| Formula | Symmetry | Case | Method | Remark | Highest zone-center phonon [cm-1] | lab value |
|---|---|---|---|---|---|---|
| barium disulfide | Immm, no. 71 | (010) biaxial strain, ε = +1.2% | HSE | without LO-TO splitting | 504 | BaS2 (C2/c): highest zone-centre phonon = 474 cm⁻¹ (nanostructure, Raman) |
| Sr4Te3 | R-3m, no. 166 | at a pressure of 1 GPa | r²SCAN | without LO-TO splitting | 156 | - |